{"compound": "NaInSeTe", "space_group": "C2/m", "method": "GGA-PBEsol", "lattice constant a [Å]": 11.03, "lattice constant b [Å]": 6.982, "lattice constant c [Å]": 7.930, "density [g/cm³]": 5.177, "mean distance to the nearest neighbour [Å]": 2.848, "β of the conventional cell [°]": 133.6}
{"compound": "monoclinic YNbO₄(100) surface", "space_group": "No. 4", "system": "15.3 Å film", "method": "GGA-PBEsol", "ionization potential [eV]": 6.83}
{"compound": "tetragonal HfO₂(100) surface", "system": "3.6 Å film", "method": "GGA-PBEsol", "remark": "doubtful: it includes the strain energy of another functional's geometry", "surface energy [J/m2]": 1.02}
{"compound": "vacancy-ordered double perovskite Cs₂PtBr₆", "space_group": "No. 225", "system": "substitutional vanadium impurity at the Pt site, 1 in 4", "method": "HSE06", "calculated gap between filled and empty levels [eV]": 1.748, "net spin moment of the cell [μB]": 1, "largest spin moment on one atom [μB]": 1.102}
{"compound": "CoCu3", "space_group": "P4/mmm", "method": "GGA-PBEsol", "lattice constant a [Å]": 2.473, "lattice constant c [Å]": 7.314, "density [g/cm³]": 9.261, "mean distance to the nearest neighbour [Å]": 2.473, "shortest distance between two atoms [Å]": 2.473}
{"compound": "Li4Al3GaO8", "space_group": "P1", "method": "SevenNet-l3i5 (machine-learned potential)", "volume [Å³/atom]": 10.6}
{"compound": "monoclinic Nb₄Ta₂C₃(100) surface", "space_group": "No. 12", "system": "8.1 Å film", "method": "GGA-PBE", "density of states within about 0.2 eV of the Fermi level [states/eV per atom]": 0.952}
{"compound": "tetragonal NbAs(100) surface", "space_group": "No. 109", "system": "3.4 Å film", "method": "GGA-PBEsol", "remark": "doubtful: the cells may differ in a second way, such as a distortion that only some of them made, so their differences needn't come from the stated change", "work function [eV]": 4.91}
{"compound": "monoclinic InGa₂AsP₂", "space_group": "No. 9", "method": "GGA-PBEsol", "hole mass (harmonic mean over directions) [m_e]": 0.145, "shear modulus (Hill average) [GPa]": 41.65, "Young's modulus (Hill average) [GPa]": 105.0, "highest zone-centre vibration of the computed cell [cm⁻¹]": 360.1, "energy of mixing from Ga3AsP2 and In3AsP2 in the Cc structure [meV/atom]": 14.13, "Poisson's ratio (Hill average)": 0.260}
{"compound": "CuAl2-type Zr₂Fe", "system": "neutral Zr self-interstitial (Zrᵢ), 24-atom cell, Zr-rich", "method": "GGA-PBEsol", "formation energy [eV]": 3.56}
{"compound": "trigonal PbSb₂O₆", "space_group": "No. 162", "method": "WC", "calculated band gap [eV]": 1.77, "experimental value": "optical gap 3.54 eV (taking the edge as indirect, at an unstated temperature, by diffuse reflectance, on a powder)"}
{"compound": "monoclinic AuInSn(001) surface", "space_group": "No. 12", "system": "11.6 Å film", "method": "GGA-PBE", "mean distance to the nearest neighbour [Å]": 2.856, "distance between the film's outermost nuclei [Å]": 8.853, "shortest distance between two atoms [Å]": 2.827}
{"compound": "hexagonal BN", "space_group": "No. 187", "system": "2D sheet, 4 layers", "method": "HSE06@PBE", "calculated smallest direct gap [eV]": 5.837, "experimental value": "BN (hexagonal (h-BN), P63/mmc): smallest direct gap 6.4 eV (film, 300 K, photocurrent spectroscopy)"}
{"compound": "α-PbO2-type GeO₂(010) surface", "system": "13.5 Å film", "method": "GGA-PBE", "ionization potential [eV]": 7.71}
{"compound": "wurtzite ZnO", "space_group": "No. 186", "method": "PBE+D4", "calculated smallest direct gap [eV]": 0.723, "experimental value": "band gap 3.2 eV (bulk)"}
{"compound": "trigonal NbSi₃C₄", "space_group": "No. 156", "system": "neutral vacant C site (Va(C)) (site 2 of 4), 32-atom cell, from the pure elements", "method": "GGA-PBEsol", "formation energy [eV]": 1.71}
{"compound": "tetragonal CoRhAl₂(110) surface", "space_group": "No. 123", "system": "6.2 Å film", "method": "GGA-PBE", "calculated band gap [eV]": 0.00}
{"compound": "C15 Au₂Bi", "system": "neutral vacant Bi site (Va(Bi)), 24-atom cell", "method": "MS2", "density of states within about 0.4 eV of the Fermi level [states/eV per atom]": 0.325}
{"compound": "rhombohedral CoF₃(101̄0) surface", "space_group": "No. 167", "system": "7.4 Å film", "method": "GGA-PBE", "remark": "not the ground state", "largest spin moment on one atom [μB]": 2.951, "density of states within about 0.2 eV of the Fermi level [states/eV per atom]": 0.524, "spin polarisation near the Fermi level [%]": -52.84}
{"compound": "Bi2InSbTe6", "space_group": "Cm", "method": "PBE+D3(BJ)", "density of states within about 0.4 eV of the Fermi level [states/eV per atom]": 0.174}
{"compound": "tetragonal LiCoAs(001) surface", "space_group": "No. 129", "system": "6.1 Å film", "method": "LDA", "work function [eV]": 2.94}
{"compound": "trigonal Cd₂PCl", "space_group": "No. 156", "system": "2D sheet, 3 layers", "method": "PBE+D3(BJ)", "remark": "doubtful", "work function [eV]": 4.58}
{"compound": "trigonal K₃BrI₂(101̄0) surface", "space_group": "No. 164", "system": "12.9 Å film", "method": "GGA-PBE", "surface energy [J/m2]": 0.26}
{"compound": "CrSi2-type HfSn₂", "system": "substitutional Ti impurity at the Hf site (Ti(Hf)), 16.7% Ti", "method": "r²SCAN+SOC", "density of states within about 0.4 eV of the Fermi level [states/eV per atom]": 0.414}
{"compound": "monoclinic ordered Mg₀.₆Zn₀.₄O(100) surface", "space_group": "No. 12", "system": "4.3 Å film", "method": "LDA", "electron affinity [eV]": 4.07}
{"compound": "In2Al2P3As", "space_group": "Cm", "method": "r²SCAN", "volume [Å³/atom]": 23.5}
{"compound": "monoclinic MgTiO₃(100) surface", "space_group": "No. 12", "system": "12.7 Å film", "method": "GGA-PBE", "mean distance to the nearest neighbour [Å]": 1.872, "distance between the film's outermost nuclei [Å]": 12.53, "shortest distance between two atoms [Å]": 1.770}
{"compound": "sillimanite (Al2SiO5)", "space_group": "Pnma", "system": "Cr substituting for Si, 1 in 4", "method": "GGA-PBEsol", "net spin moment of the cell [μB]": 2, "largest spin moment on one atom [μB]": 1.402}
{"compound": "SnPb3O4", "space_group": "I4mm", "method": "PBE+D3(BJ)", "shear modulus (Hill average) [GPa]": 14.79, "Young's modulus (Hill average) [GPa]": 38.58, "energy of mixing from PbO and SnO in the P4/nmm structure [meV/atom]": -10.28}
{"compound": "trigonal Te₂MoO₉", "space_group": "No. 164", "method": "GGA-PBEsol", "electron effective mass [m_e]": 0.23}
{"compound": "orthorhombic FeScInS₄", "space_group": "No. 74", "method": "MACE-MPA-0 (machine-learned potential)", "shear modulus (Hill average) [GPa]": 25.31, "Young's modulus (Hill average) [GPa]": 68.45, "highest zone-centre vibration of the computed cell [cm⁻¹]": 307.2, "energy of mixing from FeIn2S4 and FeSc2S4 in the Fd-3m structure [meV/atom]": 21.26, "Poisson's ratio (Hill average)": 0.352, "longitudinal speed of sound in a polycrystal [km/s]": 5.381}
{"compound": "orthorhombic RhCo₂(001) surface", "space_group": "No. 71", "system": "3.8 Å film", "method": "GGA-PBEsol", "magnetic moment [μB/atom]": 1.52}